Simulation summary

## InS [#164]
r²SCAN+rVV10 with independent particles and HSE06's gap, where absorption reaches 1 per μm results
threshold energy hν for an absorption coefficient of 1 per micron: 1.63 eV

## ScZrTc4 [F-43m], spin-orbit: if heavy
linear response in r²SCAN results
electron-phonon coupling constant: 1.67

## MnGaAl2Sb3Se [#160]
HSE results
volumetric mass density: 4.52 g/cm3
energy above the convex hull of competing phases: 44 meV atom⁻¹

## corundum-type In2O3 [R-3c]
r²SCAN results
average volume per atom: 12.8 A^3/atom
measured: volume 12.61 Å³/atom (diffraction)

## AlAs [Pbam], (001) surface
r²SCAN results
γ_surf: 0.77 J/m²

## Os2GeSi2 [#60]
r²SCAN results
G: 131 GPa
E-modulus: 330 GPa

## Zr2Rh5PtB [I4mm]
r²SCAN results
average volume per atom: 14.5 A^3/atom

## Li2Cu5S5 [#5]
r²SCAN results
energy above the convex hull of competing phases: 26 meV atom⁻¹
DOS at the Fermi level: 0.54 per eV per atom

## AgScTe2 [#156]
HSE results
net magnetization: 0.00 μB/atom

## YRu2Si2 [#139]
r²SCAN+rVV10 results
average volume per atom: 16.4 A^3/atom

## CaSn4Te5 [#44]
r²SCAN+rVV10 results
bulk modulus: 40 GPa

## NaGaMo3O8 [P63mc]
r²SCAN+U results
G: 74 GPa
E-modulus: 191 GPa

## ZnPtO3 [R3c]
r²SCAN results
volumetric mass density: 9.68 g/cm3
energy above the convex hull of competing phases: 62 meV atom⁻¹
cohesive energy (E_coh): 4.12 eV/atom

## clinometaborite (HBO2)
r²SCAN, of the electrons alone, at long wavelengths results
optical birefringence: 0.150
index of refraction: 1.534
measured: refractive index 1.57 (monoclinic, HBO2-II, at 589 nm, middle principal value)

## (010) ZnSi2PN5 surface [#8]
r²SCAN results
γ_surf: 1.78 J/m²

## CoCuBe6 [Fm-3m]
r²SCAN results
volumetric mass density: 4.27 g/cm3
cohesive energy (E_coh): 4.03 eV/atom
DOS at the Fermi level: 0.312 per eV per atom